DFT results

Q: What does r²SCAN+rVV10+SOC give for a neutral Ti monovacancy (site 1 of 2) in monoclinic Ti2PdSi2 in C2/m (30 atoms/cell)?
A: The DOS within ~0.4 eV of EF is 0.566 states/eV per atom.

Q: What does r²SCAN+rVV10 give for a neutral O interstitial in cubic YAgPd6O8 in Pm-3 (relative to the pure elements, supercell of 32 atoms)?
A: The formation energy is 2.52 eV.

Task: estimate the r²SCAN+SOC result for a neutral Y monovacancy (site 5 of 5) in tetragonal LaY14Zr in P4/mmm (32 atoms/cell).
Answer: DOS within ~0.4 eV of EF 1.549 states/eV per atom

Task: estimate the HSE06 result for the (11-20) surface of MgSc2Pd4Sn in R-3m (4.6 Å film).
Answer: vacuum work function 3.72 eV

Q: What does PBEsol give for monoclinic Sr2Pd2Ga in C2/c?
A: The V/N is 23.3 Å3/atom.

Q: What does HSE12s give for V2W in Fd-3m?
A: The DOS within ~0.4 eV of EF is 0.441 states/eV per atom.

Q: What does WC give for a tetragonal Rb3AuI2(1 0 0) slab in I4/mmm (10.2-Å-thick slab) (remark: doubtful: it includes the strain energy of another functional's geometry)?
A: The surface energy γ is 0.19 J/m^2.

Task: estimate the r²SCAN+rVV10 result for an orthorhombic Ca3CrN3(0 0 1) slab in Cmcm (10.0-Å-thick slab).
Answer: conduction band minimum below the vacuum level 2.83 eV

Task: estimate the r2SCAN result for a rhombohedral CaHfN2(11-20) slab in R-3m (11.4-Å-thick slab).
Answer: E_vac − E_VBM 3.17 eV

Q: What does HSE12s give for a tetragonal Ti5CN4(0 0 1) slab in I4/mmm (10.6-Å-thick slab)?
A: The theoretical band gap is 0.00 eV.

Q: What does HSE06 give for a trigonal SrLa2(10-11) slab in P-3m1 (9.3-Å-thick slab) (remark: doubtful: it includes the strain energy of another functional's geometry)?
A: The surface energy γ is 0.62 J/m^2.

Task: estimate the PBEsol result for orthorhombic Sr2Cu in Pnma.
Answer: bulk modulus B 17 GPa

Task: estimate the r2SCAN result for orthorhombic NbAgIn in Cmcm.
Answer: V/N 18.9 Å3/atom

Task: estimate the HSE06+D3 result for a 2D form of rhombohedral HfZr3Se8 in R-3m (2-layer).
Answer: theoretical direct gap Eg,dir 1.060 eV and hole effective mass (harmonic mean over directions) 0.196 m₀

Task: estimate the PBEsol result for a tetragonal CaRh2GeP(1 0 0) slab in I4mm (6.0-Å-thick slab).
Answer: theoretical band gap 0.00 eV

Task: estimate the r²SCAN+rVV10 result for a neutral Ti vacancy in MgTiPd in P4/nmm (54-atom cell, from the pure elements) (remark: doubtful).
Answer: formation energy 3.62 eV

Task: estimate the mBEEF result for Ru substituting for Zr in B1 zirconium(III) nitride (12.5% Ru substitution).
Answer: DOS within ~0.4 eV of EF 0.335 states/eV per atom

Q: What does MACE-MPA-0 (machine-learned potential) give for rhombohedral Zn4SiGe3O12 in R3?
A: The GH is 100.5 GPa, the Hill-averaged Young's modulus is 256.9 GPa, the max. Γ phonon freq. (computed cell) is 709.2 cm⁻¹, the energy of mixing ΔE_mix (reference states: ZnGeO3 and ZnSiO3, both in space group R3c) is 4.145 meV/atom, the Poisson's ratio νH in the Hill approximation is 0.278 and the longitudinal sound velocity vl (polycrystalline) is 7.370 km/s.

Q: What does r2SCAN give for Se substituting for O in B3 zinc monoxide (1/16 substitution)?
A: The unit-cell edge length a is 4.615 Å, the average nearest-neighbor distance at the 4-coordinate dopant site is 2.344 Å and the relative change in volume per atom is 4.144 %.

Q: What does BEEF-vdW give for an orthorhombic Sc5BiSe4(1 0 0) slab in Immm (7.8-Å-thick slab)?
A: The DOS within ~0.2 eV of EF is 0.680 states/eV per atom.

Task: estimate the TPSSh result for Pb substituting for Li (site 1 of 2) in hexagonal LiO in P63/mmc (1 in 36).
Answer: theoretical largest eigenvalue gap in the neighborhood of the Fermi level 2.061 eV, theoretical energy separation between the highest filled and lowest empty states 0.000 eV, total spin moment per cell 1 μ_B and largest atomic spin magnetic moment 0.082 μ_B
In experiments on undoped LiO (P63/mmc), the optical gap is 3.0 eV (powder, 295 K, UV/Vis diffuse reflectance).

Task: estimate the PBEsol result for Si substituting for Ge in tetragonal TiRh4Zn2Ge in P4/mmm (1/4 substitution).
Answer: DOS within ~0.4 eV of EF 0.336 states/eV per atom

Task: estimate the HISS result for the (111) surface of Cs2NpBr6 in Fm-3m (12.7 Å film).
Answer: conduction band minimum below the vacuum level 3.57 eV

Task: estimate the GAM result for a tetragonal Ni3InAl2(1 0 1) slab in P4/mmm (11.1-Å-thick slab).
Answer: DOS within ~0.2 eV of EF 0.497 states/eV per atom

Task: estimate the HSE12s result for La3SnSb2 in Immm.
Answer: theoretical band gap 0.00 eV

Task: estimate the SevenNet-0 (machine-learned potential) result for a tetragonal RhPtNiAl3(1 1 0) slab in P4mm (8.3-Å-thick slab).
Answer: surface energy γ 1.16 J/m^2

Task: estimate the WC result for Cd3Zn2Te3Se2 in Cm.
Answer: hole effective mass (harmonic mean over directions) 0.156 m₀ and energy of mixing ΔE_mix (reference states: Cd3Zn2Se5 and Cd3Zn2Te5, both in space group Cm) 11.04 meV/atom

Q: What does PBEsol give for a neutral Si monovacancy (next to 8 Mo and 2 Si) in monoclinic TaMo4Si3 in C2/c (32 atoms/cell)?
A: The DOS within ~0.4 eV of EF is 0.630 states/eV per atom.

Task: estimate the HSE06 result for an orthorhombic MgPdAu6(1 1 0) slab in Fmmm (4.7-Å-thick slab).
Answer: theoretical band gap 0.00 eV

Q: What does PBEsol give for tetragonal Y2NiZn in P4/mmm?
A: The DOS within ~0.2 eV of EF is 0.606 states/eV per atom, the Fermi-surface average of vF is 4.645 10⁵ m/s, the GH is 36.06 GPa, the Hill-averaged Young's modulus is 93.90 GPa, the stiffness matrix element C11 is 130.8 GPa and the stiffness matrix element C12 is 55.66 GPa.

Task: estimate the vdW-DF result for the (110) surface of FeGeO3 clinopyroxene in C2/c (13.0 Å film).
Answer: largest atomic spin magnetic moment 3.611 μ_B

Task: estimate the rVV10 result for the (110) surface of Hf3Cu in P4/mmm (11.0 Å film).
Answer: DOS within ~0.2 eV of EF 1.235 states/eV per atom